zircon-type HfSiO4
functional: r²SCAN
V/N: 10.7 Å³ per atom
observed: volume 10.73 Å³/atom (diffraction)

Rb [Im-3m], +2.4% biaxial strain in the (111) plane
functional: r²SCAN
V/N: 98.0 Å³ per atom
observed: unstrained Rb (Im-3m): volume 87.10 Å³/atom (5 K, diffraction)

FeSi-type PtAl
functional: GGA-PBEsol
V/N: 14.4 Å³ per atom

cubic intermetallic RhGa3 [Pm-3m]
functional: r²SCAN
V/N: 14.7 Å³ per atom
observed: RhGa3 (Cmc21): volume 15.56 Å³/atom (diffraction)

CdSe [Fm-3m]
functional: GGA-PBEsol
V/N: 22.4 Å³ per atom
observed: CdSe (P63mc): volume 28.05 Å³/atom (diffraction)

TlYS2 [R-3m]
functional: LDA
V/N: 24.2 Å³ per atom

tetragonal magnesium zinc oxide (MgZn2O3) [I4/mmm], uniaxial strain ∥ [001]: -2.25%
functional: GGA-PBEsol
V/N: 9.5 Å³ per atom

B2 CuY
functional: r²SCAN
V/N: 20.8 Å³ per atom

face-centered cubic Li, +3.6% (110) biaxial strain
functional: optB86b-vdW
V/N: 21.6 Å³ per atom
observed: unstrained Li (Fm-3m): volume 21.35 Å³/atom (diffraction)

hexagonal La2O2S [P-3m1]
functional: GGA-PBEsol
V/N: 19.2 Å³ per atom
observed: volume 19.70 Å³/atom (diffraction)

WIr2Ag [P4/mmm]
functional: r²SCAN
V/N: 15.4 Å³ per atom

MoSi2-type AlAu2
functional: GGA-PBEsol
V/N: 16.1 Å³ per atom

β-Mg2Si
functional: SCAN
V/N: 21.0 Å³ per atom
observed: volume 21.22 Å³/atom (diffraction)

TiWN [P3m1]
functional: PET-OMat-S (machine-learned potential)
V/N: 12.3 Å³ per atom

rock-salt NaH
functional: GGA-PBE
V/N: 14.1 Å³ per atom
observed: volume 14.53 Å³/atom (diffraction)

w-InN
functional: PET-OMAD-S (machine-learned potential)
V/N: 15.5 Å³ per atom
observed: volume 15.39 Å³/atom (diffraction)

tetragonal TiSiC2 [P-4m2]
functional: GGA-PBE
V/N: 11.8 Å³ per atom

body-centered cubic Mo, at 5 GPa
functional: GGA-PBEsol
V/N: 15.0 Å³ per atom
observed: Mo (Im-3m) at ambient pressure: volume 15.57 Å³/atom (diffraction)

ZB InP
functional: LDA
V/N: 25.1 Å³ per atom
observed: volume 25.27 Å³/atom (diffraction)

tetragonal BeSO4 [I-4], -1.2% (001) biaxial strain
functional: LDA
V/N: 11.0 Å³ per atom
observed: unstrained BeSO4 (I-4): volume 11.59 Å³/atom (diffraction)

B2 AuMg [Pm-3m]
functional: GGA-PBEsol
V/N: 17.3 Å³ per atom
observed: volume 17.31 Å³/atom (diffraction)

hexagonal LaGeSi [P63/mmc]
functional: GGA-PBE
V/N: 23.5 Å³ per atom

KCdSb [P4/nmm]
functional: PET-OMAD-S (machine-learned potential)
V/N: 31.0 Å³ per atom

delafossite AgInO2, +1% (0001) biaxial strain
functional: CHGNet 0.3.0 (machine-learned potential)
V/N: 15.7 Å³ per atom
observed: unstrained AgInO2 (R-3m): volume 14.63 Å³/atom (diffraction)